[BEEF-vdW] LaTa2Fe3 (P4/mmm), spins alternating (110) planes (remark: doubtful: it includes the strain energy of another functional's geometry): E − EFM (reference started ferromagnetic) = -1.46 meV per Fe atom
[DFT-r2SCAN] SnNa2Cl6 (Fm-3m, No. 225): volume per atom = 26.3 Å³/atom
[rev-vdW-DF2] LaH2I (R-3m, No. 166): wavenumber of the lowest-lying optical phonon at the Brillouin zone centre (negative if imaginary) = 35.97 cm^-1
[DFT-PBEsol] TiCaSeO6 (P312, No. 149): wavenumber of the lowest-lying optical phonon at the Brillouin zone centre (negative if imaginary) = 96.46 cm^-1, average high-frequency dielectric constant = 4.476, n∞ (orientational average) = 2.116, signed birefringence (nε − nω) = -0.427
[PBEsol+D3(BJ)] InOBr (Pmmn, No. 59): bulk modulus B = 49 GPa
[DFT-r2SCAN] Ge2Si11C (Imm2), +2.4% biaxial strain in the (100) plane: DOS within ~0.4 eV of EF = 0.046 states/eV per atom, strain energy = 14.72 meV per atom, average in-plane normal stress (+ tensile, − compressive) = 5.087 GPa
[optB86b-vdW] HgTe (P63/mmc, No. 194), 1 GPa: volume per atom = 33.9 Å³/atom; vs lab value: HgTe (F-43m) at ambient pressure: volume 33.50 Å³/atom (diffraction)
[DFT-PBEsol] Sn4C3O (Cmmm): bulk modulus B = 144 GPa
[DFT-HSE06] Rb2TeCl4Br2 (I4/mmm, No. 139): calculated Eg^dir = 3.324 eV, mh* (harmonic average over directions) = 1.356 m_e
[OFR2] Al2Hf2C3 (C2/m, No. 12): E_f = -0.50 eV atom⁻¹
[DFT-HSE06] TiTaNiAl5 (P2): DOS within ~0.2 eV of EF = 0.424 states/eV per atom
[r2SCAN+rVV10] HfTiVTe6 (P3m1): E_f = -0.74 eV atom⁻¹
[DFT-r2SCAN] NiCrW (Imma, No. 74), under biaxial strain of +2% in the (010) plane: volume per atom = 12.6 Å³/atom
[DFT-HSE06] ThNF (R-3m, No. 166): bulk modulus B = 143 GPa
[DFT-PBEsol] Mg4Ba4AsP3O2 (Amm2, No. 38), under biaxial strain of -1.5% in the (010) plane: calculated Eg^dir = 0.159 eV
[DFT-HSE06] Sn5S2SeTe2 (I4mm, No. 107) (remark: doubtful): lowest photon energy hν with α ≥ 10 μm⁻¹ = 0.627 eV